Computed values

compound; space group; system; functional; remark; result; experimental value
HgAl2Se2Te2; C2, #5; -; DFT (r2SCAN); -; average volume per atom 30 Å³/atom; -
Be2Zn2SeS3; C2; -; DFT (r2SCAN); -; E_f -1.0 eV/atom; -
ScAgSnS3; Cmc2_1, #36; -; SevenNet-0+D3(BJ) (machine-learned potential); doubtful; average volume per atom 21 Å³/atom; -
WZnAl2; I4/mmm; -; hybrid DFT (HSE06); -; minimum optical phonon frequency ω_min at the Γ point (imaginary modes negative) 127.8 cm^-1; -
InGa6As5Sb2; Imm2; +2% biaxial strain in the (001) plane; HSEsol; -; average volume per atom 25 Å³/atom; -
Sn5S2Se3; R-3m; -; DFT (r2SCAN); -; E_f -0.4 eV/atom; -
PtNi2Al3; P4/mmm, #123; -; r²SCAN+rVV10; -; N(E) within ~0.2 eV of EF 0.368 states/eV per atom; -
BaCaAs2; P-6m2; -2% uniaxial strain along [1-100]; DFT (r2SCAN); -; "strain energy per atom 2.364 meV atom⁻¹; uniaxial stress (tension positive) -1.183 GPa"; -
GaScIn2N4; Cm, #8; under biaxial strain of +2% in the (100) plane; hybrid DFT (HSE06); -; minimum optical phonon frequency ω_min at the Γ point (imaginary modes negative) 36.43 cm^-1; -
Ta3Ag; Pm-3n; -; DFT (r2SCAN); without LO-TO splitting; highest phonon wavenumber at q = 0 (without LO–TO splitting) 224 cm^-1; -
PNO2Cl6; C2/m; -; DFT (LDA); -; calculated band gap Eg 0.8 eV; -
In2CN2O2; P6_3/mmc, #194; -; HLE16; doubtful; hole effective mass mh* harmonically averaged over directions 1.748 m0; -
Ba3SrN4Cl2; P1; -; DFT (PBEsol); -; E_f -1.3 eV/atom; -
Ag3BiS4; I-42m; -; DFT (r2SCAN); without LO-TO splitting; highest phonon wavenumber at q = 0 (without LO–TO splitting) 259 cm^-1; -
TaRh2B4; Immm, #71; -0.75% uniaxial strain parallel to [001]; DFT (PBEsol); -; average volume per atom 9 Å³/atom; -
Mn4S3Se; Cm; -; DFT (PBEsol); not the ground state; average volume per atom 21 Å³/atom; -
LiBeN; P6_3/mmc, #194; -; hybrid DFT (HSE06); -; calculated Eg^dir 5.275 eV; -
Na2CdSnSe2S2; C2, #5; -; DFT (LDA); -; electron effective mass m* 0.23 m0; -
NaSnAs; R3m; -; DFT (PBEsol); -; E_f -0.3 eV/atom; -
K4CuP2S8; P-1, #2; -; r²SCAN+rVV10; -; maximum site-projected spin moment 0.393 μB; -
Ca2CdI5Br; Cm, #8; -; HSE06+D3(BJ); -; incompressibility 18 GPa; -
Sc2HfInC; P4/mmm; -; DFT (PBEsol); -; minimum optical phonon frequency ω_min at the Γ point (imaginary modes negative) 123.4 cm^-1; -
Ge3Si2; R-3m; +1.5% biaxial strain in the (0001) plane; PET-OMAD-S (machine-learned potential); without LO-TO splitting; highest phonon wavenumber at q = 0 (without LO–TO splitting) 455 cm^-1; -
MnSeF; P3m1, #156; -; rVV10; -; minimum optical phonon frequency ω_min at the Γ point (imaginary modes negative) 133.6 cm^-1; -
KLiO; F-43m; -; DFT (LDA); -; average volume per atom 15 Å³/atom; -
A-type yttrium oxide; -; +2.25% uniaxial strain parallel to [1-100]; DFT (r2SCAN); doubtful: two programs disagree under PBEsol; κL (⊥ c, 300 K) 5.579 W/m·K; unstrained Y2O3 (cubic, Ia-3): thermal conductivity 14 W/(m K) (polycrystal, 300 K)
β-indium monoselenide; -; -0.5% uniaxial strain parallel to [11-20]; HSE06+D3; without LO-TO splitting; highest phonon wavenumber at q = 0 (without LO–TO splitting) 231 cm^-1; unstrained InSe (P63/mmc): highest zone-centre phonon 226.7 cm⁻¹ (single crystal, Raman)
Mg3CdO4; P-6m2; on the lattice of Mg3ZnO4; hybrid DFT (HSE06); -; calculated Eg^dir 3.305 eV; -
K2Mg2AsSb; P4mm, #99; -; PET-MAD-S 1.6 (machine-learned potential); -; "Tr(κL)/3 at 300 K 3.056 W/m·K; κL (⊥ c, 300 K) 3.962 W/m·K; c-axis lattice thermal conductivity at 300 K 1.243 W/m·K; orientation-averaged phonon thermal conductivity at 300 K for isotopically pure material 3.095 W/m·K"; -
Mg3Zn4Se7; R3, #146; -; PET-OMat-S (machine-learned potential); -; E_f -0.9 eV/atom; -
VCr; Pm-3m; -; DFT (PBEsol); -; "N(E) within ~0.4 eV of EF 1.022 states/eV per atom; Hill-averaged shear modulus GH 61.08 GPa; Young's modulus (Voigt–Reuss–Hill average) 169.0 GPa; maximum zone-centre vibrational frequency of the computational cell 323.9 cm^-1; ΔE_mix vs. Im-3m V and Im-3m Cr -86.53 meV atom⁻¹; Poisson's ratio (Voigt–Reuss–Hill average) 0.383"; -
Cu2Co2PtNi; P4/mmm, #123; -; PET-OMat-S (machine-learned potential); -; "stiffness matrix element C44 121.6 GPa; Poisson's ratio (Voigt–Reuss–Hill average) 0.302; speed of sound (longitudinal, polycrystalline) 5.019 km/s; polycrystalline transverse sound velocity 2.673 km/s; elastic Debye temperature θD 387.6 K"; -